First-principles data

According to DFT (r2SCAN), cubic Ga1 N4 Sb3 (P-43m, No. 215) has a V/N of 16.6 A^3/atom.
According to PET-OMAD-S+D3(BJ) (machine-learned potential), orthorhombic ordered PbHf0.5Zr0.5O3 (Amm2, No. 38) (at p = 12 GPa) has a V/N of 13.0 A^3/atom.
According to optB88-vdW, alpha-GeTe (R3m) (at 2 GPa) has a V/N of 27.0 A^3/atom. Experiment gives GeTe (Fm-3m) at ambient pressure a volume of 27.16 Å³/atom (diffraction).
According to GFN1-xTB (tight binding), cubic O2 Ti1 (Fd-3m, No. 227) (under biaxial strain of +0.75% in the (001) plane) has a V/N of 21.3 A^3/atom. As measured, unstrained O2 Ti1 (P42/mnm) has a volume of 10.40 Å³/atom (diffraction).
At the DFT (r2SCAN) level, rock-salt PbSe (Fm-3m) (+0.8% biaxial strain in the (001) plane) shows a V/N of 29.9 A^3/atom. In the lab, unstrained PbSe (Fm-3m) shows a volume of 28.67 Å³/atom (298 K, diffraction).
According to MACE-MPA-0 (machine-learned potential), orthorhombic Bi1 Cl2 Cu1 S1 (Cmcm, No. 63) (under uniaxial strain of -2% in the [010] direction) has a V/N of 22.6 A^3/atom. In experiments on unstrained Bi1 Cl2 Cu1 S1 (Cmcm), the volume is 21.81 Å³/atom (diffraction).
According to vdW-DF-cx, trigonal ordered CuGa0.5In0.5O2 (P-3m1, No. 164) has a V/N of 12.6 A^3/atom.
At the rev-vdW-DF2 level, trigonal ordered W0.5Mo0.5Te2 (P-3m1, No. 164) (under biaxial strain of +1% in the (0001) plane) shows a V/N of 25.8 A^3/atom.
According to MACE-MPA-0 (machine-learned potential), Ba2SnPbO6 (P4/mmm) has a V/N of 15.6 A^3/atom.
At the DFT-LDA level, bct Sn (I4/mmm) shows a V/N of 25.6 A^3/atom. When it is measured, the volume is 29.51 Å³/atom (diffraction).
According to PET-MAD-S 1.6 (machine-learned potential), rhombohedral C1 Ge5 Pb4 (R3m, No. 160) has a V/N of 28.1 A^3/atom.
According to PBE+D3(BJ), VZrS2Se2 (P-3m1) has a V/N of 20.0 A^3/atom.
At the MACE-MPA-0 (machine-learned potential) level, GeZn2PSb (P4mm) (at 3 GPa) shows a V/N of 21.2 A^3/atom.
According to DFT (r2SCAN), tetragonal O6 Sn1 Sr2 Ti1 (P4/mmm, No. 123) has a V/N of 12.7 A^3/atom.
At the DFT (PBE) level, Ga2AlN2As (P3m1) (+2.4% uniaxial strain along [11-20]) shows a V/N of 15.0 A^3/atom.
According to r²SCAN+D3(BJ)-ATM, 4H-GaSe (under biaxial strain of +2.4% in the (0001) plane) has a V/N of 25.6 A^3/atom. Experimentally, unstrained GaSe (P63mc) has a volume of 24.41 Å³/atom (diffraction).
According to PBE+D3, wurtzite CdSe (P63mc, No. 186) has a V/N of 28.3 A^3/atom. As measured, CdSe (P63mc) has a volume of 28.05 Å³/atom (diffraction).
At the rev-vdW-DF2 level, PbSnI6 (R3) (-1.6% uniaxial strain along [11-20]) shows a V/N of 41.1 A^3/atom.
At the DFT (PBEsol) level, In4PAs3 (Amm2) shows a V/N of 27.5 A^3/atom.
At the DFT-LDA level, PtAs2 (Pa-3) shows a V/N of 17.5 A^3/atom. Measurements on it find a volume of 17.70 Å³/atom (diffraction).
At the PET-OMat-S (machine-learned potential) level, orthorhombic Co1 Cu1 Ni1 Pt1 (Pmmm, No. 47) shows a V/N of 12.4 A^3/atom.
According to vdW-DF-cx, monoclinic Ir1 Na4 O6 Ru1 (C2, No. 5) (at p = 6 GPa) has a V/N of 10.8 A^3/atom.
According to DFT (r2SCAN), tetragonal O6 Sn2 Ta1 Ti1 (P4/mmm, No. 123) has a V/N of 12.7 A^3/atom.
According to PET-OMat-S (machine-learned potential), hexagonal C2 Mo1 Si1 (P63mc, No. 186) has a V/N of 11.6 A^3/atom.
According to PET-MAD-S 1.6 (machine-learned potential), monoclinic I1 Ni2 P1 (Cm, No. 8) (under biaxial strain of +3.6% in the (001) plane) has a V/N of 18.4 A^3/atom.
At the SevenNet-l3i5 (machine-learned potential) level, monoclinic Ga1 O5 Sc1 Sn1 (P2/m, No. 10) shows a V/N of 12.9 A^3/atom.
According to DFT (PBE), cubic Fe1 O6 Pb2 Ta1 (Fm-3m, No. 225) (remark: not the ground state) has a V/N of 13.2 A^3/atom.
At the DFT (PBEsol) level, hexagonal-diamond Ge (P63/mmc, No. 194) shows a V/N of 22.8 A^3/atom. In the lab, Ge (Fd-3m) shows a volume of 22.64 Å³/atom (298 K, diffraction).
According to DFT (PBE), cubic Au1 Cs2 F6 Pt1 (Fm-3m, No. 225) has a V/N of 19.5 A^3/atom.
At the optB88-vdW level, 2H-WSe2 (P63/mmc) (-1% biaxial strain in the (0001) plane) shows a V/N of 21.0 A^3/atom. Experiment gives unstrained WSe2 (P63/mmc) a volume of 20.15 Å³/atom (diffraction).
At the DFT (PBEsol) level, IrCoGeSi (P21) shows a V/N of 12.7 A^3/atom.
According to PET-OMat-S (machine-learned potential), Eu6CdIn (P-6m2) has a V/N of 34.7 A^3/atom.